| compound | space group | functional | compression modulus [GPa] | experiment |
|---|---|---|---|---|
| InSc3O6 (indium scandium oxide) | R-3 | DFT-PBE | 168 | - |
| RuPtNi2Ge4 (ruthenium platinum nickel germanide) | Pm | MACE-MPA-0 (machine-learned potential) | 136 | - |
| ThIn4C4 | I4/m | DFT (r2SCAN) | 126 | - |
| α-lead(II) oxide | - | PBE+D3(BJ) | 30 | bulk modulus = 23.1 GPa (powder, high-pressure X-ray diffraction) |
| Nb3TaO8 (niobium tantalum oxide) | Cmmm | PET-OMat-S (machine-learned potential) | 236 | - |
| HfGe2TaO8 | C222 | MACE-MPA-0 (machine-learned potential) | 137 | - |
| NbZrO4 (niobium zirconium oxide) | Pmn21 | SevenNet-l3i5 (machine-learned potential) | 199 | - |
| LiAgSe (lithium silver selenide) | F-43m | MACE-MPA-0 (machine-learned potential) | 43 | - |